At the DFT (PBEsol) level, ordered CdS0.5Te0.5 in No. 156 (-0.5% uniaxial strain along [11-20]) shows a cell volume per atom of 29.3 Å^3/atom.

According to CHGNet 0.3.0 (machine-learned potential), Mn1 Pd2 in No. 62 (+1.5% uniaxial strain along [001]) (remark: doubtful: it relaxed to a cell whose proportions differ from the given one's by over 8%) has a cell volume per atom of 15.2 Å^3/atom.

According to DFT (PBE), Co1 Pt1 Si4 in No. 166 has a cell volume per atom of 14.5 Å^3/atom.

According to rVV10, TiCoSi in Pnma has a cell volume per atom of 13.1 Å^3/atom.

At the DFT (PBE) level, corundum-type gallium oxide (+1% biaxial strain in the (0001) plane) shows a cell volume per atom of 10.2 Å^3/atom. As measured, unstrained Ga2O3 (C2/m) has a volume of 10.44 Å³/atom (273 K, diffraction).

According to DFT (PBEsol), Al1 O4 Sc1 Zn1 in No. 160 (-2.4% biaxial strain in the (0001) plane) has a cell volume per atom of 10.4 Å^3/atom.

According to DFT (PBE), Ir1 Mn3 in No. 194 (+1.6% biaxial strain in the (10-10) plane) has a cell volume per atom of 11.9 Å^3/atom.

At the SevenNet-l3i5+D3(BJ) (machine-learned potential) level, Cd5HgSe6 in Cm (+1.2% uniaxial strain along [100]) shows a cell volume per atom of 29.0 Å^3/atom.

At the DFT (LDA) level, ordered CuIn0.25Ga0.75O2 in No. 12 (-1.6% biaxial strain in the (001) plane) shows a cell volume per atom of 11.0 Å^3/atom.

According to WC, RbLaTi2O6 in P4/mmm has a cell volume per atom of 12.0 Å^3/atom.

According to MACE-MPA-0+D3(BJ) (machine-learned potential), Ge3 Hf3 N8 in No. 44 has a cell volume per atom of 11.6 Å^3/atom.

At the PET-OMAD-S (machine-learned potential) level, ordered Zr1.5Ti0.5NbN3 in No. 6 shows a cell volume per atom of 11.0 Å^3/atom.

According to SevenNet-l3i5 (machine-learned potential), Al4 Cu3 Li1 O8 in No. 5 (-1.5% biaxial strain in the (010) plane) has a cell volume per atom of 11.6 Å^3/atom.

At the PET-OMat-S (machine-learned potential) level, Cd1 Er1 In1 Y1 in No. 216 shows a cell volume per atom of 26.0 Å^3/atom.

At the MACE-MPA-0 (machine-learned potential) level, Hf5NbN6 in C2/m shows a cell volume per atom of 11.6 Å^3/atom.

At the DFT (PBE) level, ordered Ga0.75Al0.25Sb0.75As0.25 in No. 38 (+1.2% biaxial strain in the (001) plane) shows a cell volume per atom of 28.7 Å^3/atom.

At the MACE-MPA-0 (machine-learned potential) level, O6 Si2 Sn1 in No. 5 shows a cell volume per atom of 14.9 Å^3/atom.

According to DFT (PBE), Nb1 S1 Te1 in No. 216 has a cell volume per atom of 25.3 Å^3/atom.

According to rVV10, ordered Rb0.5K0.5AlCl4 in No. 65 has a cell volume per atom of 26.3 Å^3/atom.

At the PET-MAD-S 1.6 (machine-learned potential) level, hcp osmium (at 7.5 GPa) shows a cell volume per atom of 13.8 Å^3/atom. Experimentally, Os (P63/mmc) at ambient pressure has a volume of 13.99 Å³/atom (diffraction).

According to DFT (PBE), ordered MnRhSb0.5As1.5 in No. 6 has a cell volume per atom of 15.9 Å^3/atom.

According to DFT (LDA), Li2In in Cmcm has a cell volume per atom of 17.1 Å^3/atom.

According to DFT (PBEsol), α-tin in No. 227 has a cell volume per atom of 35.0 Å^3/atom. Experimentally, Sn (Fd-3m) has a volume of 34.19 Å³/atom (diffraction).

According to PET-MAD-S 1.6 (machine-learned potential), Sr2TiNbO6 in P4/mmm (+1% uniaxial strain along [100]) has a cell volume per atom of 12.7 Å^3/atom.